According to r2SCAN, a sheet of MoTe2 (+1.6% biaxial strain in its plane) has a density of states within about 0.2 eV of the Fermi energy of 0.141 states/eV per atom, a strain-induced change in total energy of 6.658 meV/atom and an average in-plane stress σ_2D (+ tensile, − compressive) of 1.839 N/m.
According to HSE06+D3(BJ), Si₂HCl₅ (P2₁/c, No. 14) (at 1.5 gigapascals) has a volume of 23 Å³/atom.
According to PBEsol, Sc2In2GaN5 (R3m) (at 5 GPa) has an average electron effective mass of 0.47 m₀.
At the vdW-DF3-opt2 level, ε-indium monoselenide shows a bulk elastic modulus of 27 GPa. In the lab, InSe (R3m) shows a bulk modulus of 34.6 GPa (the Reuss average, a lower bound, from the elastic constants).
According to TM, higher manganese silicide Mn₄Si₇ (uniaxially strained by -0.8% along [001]) has a hole effective mass (harmonic mean over directions) of 1.930 m₀, a strain-induced change in total energy of 0.896 meV/atom and a σ (uniaxial, tension positive) of -3.123 GPa.
At the PBEsol level, HfMnC (P6̄2m, No. 189) (-1.6% isotropic strain within the (0001) plane) shows a computed E_gap of 0.0 eV.
According to optPBE-vdW, Ta4ReTe10 (Cm) (+2% biaxial strain in the (001) plane) has a density of states within about 0.4 eV of the Fermi energy of 0.542 states/eV per atom.
According to PBEsol, ZnCd₂HgS₄ (I4̄2m, No. 121) has a formation energy of -0.6 eV per atom.
According to OFR2, PtCo₂PdNi₄ (Pmmm, No. 47) has a net magnetic moment μ of 0.9 μB per atom.
According to HSE06, HgZn₂Te₃ (Cc, No. 9) has a computed E_gap of 1.3 eV.
At the r2SCAN level, PtMn (P4/mmm, No. 123) (+1% isotropic strain within the (100) plane) shows a volume of 15 Å³/atom. Experimentally, unstrained PtMn (P4/mmm) has a volume of 14.66 Å³/atom (diffraction).
According to SevenNet-0 (machine-learned potential), La₂MnIr₃P₄ (P4̄m2, No. 115) has a bulk elastic modulus of 102 GPa.